Simulation summary

- AuGe4P2 (space group C2/m): DFT-r2SCAN density of states within about 0.2 eV of the Fermi level 0.267 states/eV per atom
- ZnMnAsO (space group P4/nmm), ↑↑ spin arrangement: DFT-HSE06 computed band gap 0.0 eV
- CuAu-type In0.5Ga0.5As: SevenNet-l3i5 (machine-learned potential) elastic constant C44 30.66 GPa, Poisson's ratio (Hill average) 0.291, Vickers hardness (empirical estimate) 3.890 GPa, longitudinal speed of sound in a polycrystal 4.097 km/s, transverse speed of sound in a polycrystal 2.226 km/s, elastic Debye temperature 247.4 K
- RbK2Cu3P2 (space group R-3m): DFT (LDA) computed band gap 1.3 eV
- Cu7Tl (space group Fm-3m): PET-OMAD-S (machine-learned potential) lowest optical phonon at the zone centre (negative if imaginary) 76.15 cm⁻¹
- Cd4MgHgSe4Te2 (space group Pmm2), under 3 GPa pressure: PET-OMat-S (machine-learned potential) volume 30 Å³ per atom
- W3NbSi8 (space group Cmmm): MACE-MPA-0 (machine-learned potential) (remark: without LO-TO splitting) top optical phonon 405 cm⁻¹
- CsScMnI6 (space group P312), -3% biaxial strain in the (0001) plane: DFT (LDA) computed band gap 1.4 eV
- CaTeF6 (space group C2/m): DD-RSH-CAM computed band gap 8.5 eV
- W3TaSe8 (space group P-6m2): rev-vdW-DF2 density of states within about 0.4 eV of the Fermi level 0.227 states/eV per atom
- Sr2ZrPbO6 (space group Pmma): DFT-HSE06 energy of formation -2.6 eV per atom
- Ba2CuPd3Zn4 (space group C222), +1% strain applied along the [100] axis: DFT-HSE06 computed band gap 0.0 eV
- Rb2MnBr4 (space group Fmmm), -1% strain applied along the [001] axis: DFT-HSE06 largest spin moment on one atom 4.510 μB
- Fe6GaGe (space group P4/mmm): DFT-PBEsol volume 12 Å³ per atom
- Ga2AsBi (space group I-42d), at 4.5 GPa: SCAN computed band gap 0.0 eV
- Pt7Ge (space group Fm-3m), +2% strain applied along the [110] axis: DFT-r2SCAN computed band gap 0.0 eV
- Lu3InC (space group Pm-3m): WC volume 21 Å³ per atom
- Ni3Se4 (space group C2/m), at the lattice parameters of Pd3Se4: DFT-r2SCAN mean distance to the nearest neighbour 2.459 Å, mean distance from the Ni site to its first shell of neighbours 2.626 Å
- RhCuAl3 (space group I4mm): DFT-PBEsol density of states within about 0.2 eV of the Fermi level 0.387 states/eV per atom
- Rb3RhH6 (space group Fm-3m): AM05 (remark: without LO-TO splitting) top optical phonon 1914 cm⁻¹
- PdZn4 (space group Immm): DFT-PBEsol lowest optical phonon at the zone centre (negative if imaginary) 70.78 cm⁻¹
- FePd8 (space group I4/mmm): SevenNet-0 (machine-learned potential) shear modulus (Hill average) 42.81 GPa, Young's modulus (Hill average) 117.8 GPa, elastic constant C11 226.6 GPa, elastic constant C12 93.81 GPa, elastic constant C13 147.3 GPa, elastic constant C33 188.5 GPa
- Nb3VMoC5 (space group Cm): DFT-PBEsol volume 10 Å³ per atom
- RbTiBr3 (space group P6_3/mmc), -1.6% isotropic strain within the (11-20) plane: DFT (LDA) (remark: doubtful) spin polarisation near the Fermi level 67.04 %
- Co4N (space group Pm-3m), -2% strain applied along the [001] axis: AM05+SOC density of states within about 0.2 eV of the Fermi level 1.349 states/eV per atom, largest spin moment on one atom 1.889 μB, largest orbital moment on one atom, in size 0.144 μB [measured: Co4N (Pm-3m): ordered moment = 1.43 μB (film, for Co, 300 K, XMCD)]
- beta-tridymite SiO2 (space group P63/mmc), +2.4% shear strain between [1-100] and [0001]: BLYP computed band gap 5.5 eV [measured: unstrained SiO2 (amorphous, fused silica): band gap = 9.0 eV (298 K)]
- MgPbSnSe3 (space group P3m1): DFT-HSE06 computed band gap 0.5 eV
- Sb2Au2Sn (space group P3m1): PET-MAD-S 1.6 (machine-learned potential) lowest optical phonon at the zone centre (negative if imaginary) 42.30 cm⁻¹
- Sn5SSe4 (space group C2/m), at 1.5 GPa: DFT-PBEsol lattice constant a 13.73 Å, lattice constant b 4.148 Å, lattice constant c 10.13 Å, density 6.221 g/cm³, mean distance to the nearest neighbour 2.904 Å, shortest distance from S to its first shell of neighbours 2.869 Å
- Cd4S2SeTe (space group P3m1): MACE-MPA-0 (machine-learned potential) volume 30 Å³ per atom
- SrCoInO6 (space group P-31c): DFT-HSE06 largest spin moment on one atom 0.901 μB
- Ir2CuAl4 (space group R-3m): BLYP density of states within about 0.2 eV of the Fermi level 0.259 states/eV per atom